{"compound": "tetragonal HfSnO₄", "space_group": "No. 115", "system": "at 12 GPa", "method": "HSE06", "calculated band-gap energy [eV]": 3.57}
{"compound": "MgHg2Pb2Te5", "space_group": "Imm2", "method": "r²SCAN", "volume per atom [A^3/atom]": 39.7}
{"compound": "cubic Mg₂AlNbO₆", "space_group": "No. 225", "method": "PBEsol", "lowest zone-centre optic mode frequency (negative when imaginary) [cm-1]": -309.9, "average high-frequency dielectric constant": 4.725, "direction-averaged n(0)": 2.174, "birefringence (n_e − n_o)": 0.000}
{"compound": "orthorhombic Mg₂Cd₂S₃Se", "space_group": "No. 35", "method": "MACE-MPA-0 (machine-learned potential)", "lowest zone-centre optic mode frequency (negative when imaginary) [cm-1]": 48.17}
{"compound": "tetragonal Sr₄Au₃Sb", "space_group": "No. 139", "system": "+2% biaxial strain in the (001) plane, other dimensions held", "method": "HSE12s+SOC", "calculated band-gap energy [eV]": 0.00}
{"compound": "rhombohedral SnSi₈C", "space_group": "No. 160", "method": "MACE-MPA-0 (machine-learned potential)", "remark": "without LO-TO splitting", "maximum zone-center phonon frequency (no LO-TO splitting) [cm-1]": 693}
{"compound": "Mg3La3Pt2Zn", "space_group": "P-62m", "method": "r²SCAN", "crystal density [g/cm³]": 7.311, "mean nearest-neighbor separation [Å]": 2.946, "unit-cell parameter a [Å]": 7.636, "cell length c [Å]": 4.251, "average nearest-neighbor distance at the 6-coordinate Zn site [Å]": 2.805}
{"compound": "orthorhombic SrCa₂WN₄", "space_group": "No. 31", "method": "PBEsol", "volume per atom [A^3/atom]": 17.2, "measured": "SrCa2WN4 (Pbca): volume 16.82 Å³/atom (diffraction)"}
{"compound": "trigonal Ta₃W₂CN₄", "space_group": "No. 156", "system": "on the lattice of Ta3Zr2CN4", "method": "PBEsol", "K_0 [GPa]": 266}
{"compound": "rhombohedral Cs₄CrSiBr₁₂", "space_group": "No. 166", "method": "TM", "magnetization M [μB per atom]": 0.13}
{"compound": "RuCoNi2Si8", "space_group": "R-3m", "system": "-3% uniaxial strain along [1-100], other dimensions held", "method": "MACE-MPA-0 (machine-learned potential)", "energy relative to the unstrained structure [meV atom⁻¹]": 9.031, "uniaxial stress σ (positive in tension) [GPa]": -7.314}
{"compound": "trigonal TaWMo₂C₄", "space_group": "No. 156", "system": "+2% biaxial strain in the (0001) plane", "method": "PBEsol", "average DOS within approximately ±0.2 eV of the Fermi level [states/eV per atom]": 0.341, "energy relative to the unstrained structure [meV atom⁻¹]": 19.65, "average of the two in-plane principal stresses (tension taken as positive) [GPa]": 14.62}
{"compound": "monoclinic Hf₂Pd₃Au₄", "space_group": "No. 12", "system": "+0.8% uniaxial strain along [010]", "method": "r²SCAN", "d_max from Pd to its first coordination shell [Å]": 2.985, "mean lateral strain ε_lat [%]": -0.329}
{"compound": "orthorhombic K₂PdF₃I", "space_group": "No. 38", "method": "r²SCAN", "calculated direct gap E_g,dir [eV]": 0.544}
{"compound": "La3In2Ge4", "space_group": "C2/m", "method": "PET-OMAD-S (machine-learned potential)", "K_0 [GPa]": 62}
{"compound": "monoclinic C₅FeS₅", "space_group": "No. 15", "method": "rMGGAC", "orientationally averaged effective hole mass (harmonic average) [m0]": 2.277}